Ge2SSnTe2 (P-3m1), at 2 GPa by r2SCAN meta-GGA => volume per atom 25.0 Å³/atom
NiAs-type SV by AM05 => volume per atom 12.7 Å³/atom [experimental value: volume 14.21 Å³/atom (diffraction)]
S2Se2SnZr (P3m1), -1.2% biaxial strain in the (0001) plane by rev-vdW-DF2 => volume per atom 23.8 Å³/atom
CsGdO2 (P63/mmc) by DFT (PBEsol) => volume per atom 18.5 Å³/atom
CoFe6Mn3Ni6 (I4mm), -1.5% uniaxial strain along [001] by MEAM (force field) => volume per atom 11.5 Å³/atom
BiScZn (P4/nmm) by DFT-LDA => volume per atom 21.8 Å³/atom
CrN (P63/mmc), -2% uniaxial strain along [1-100] by r2SCAN meta-GGA => volume per atom 7.9 Å³/atom [experimental value: unstrained CrN (Fm-3m): volume 8.92 Å³/atom (diffraction)]
Pt2SSe (P4/mmm) by AM05 => volume per atom 16.8 Å³/atom
Al3As7Ga4 (R3), at 6 GPa by r2SCAN meta-GGA => volume per atom 21.3 Å³/atom
coesite (SiO2) (C2/c), -0.8% uniaxial strain along [001] by DFT (PBEsol) => volume per atom 11.6 Å³/atom [experimental value: unstrained SiO2 (C2/c): volume 11.38 Å³/atom (diffraction)]
Cd4STe3 (P3m1) by TM => volume per atom 32.0 Å³/atom
Hg4S3Te3Zn2 (P3m1), at 1.5 GPa by r2SCAN meta-GGA => volume per atom 27.6 Å³/atom